Calculated properties

PBE+D3(BJ) run on InTe (indium(II) telluride) (P63/mmc), +0.75% uniaxial deformation along [11-20] finished: volume per atom = 35.6 Å³/atom [measured: unstrained InTe (Fm-3m): volume 29.22 Å³/atom (diffraction)]
PET-MAD-S 1.6 (machine-learned potential) run on In4GaAlAs6 (Cm) finished: volume per atom = 26.5 Å³/atom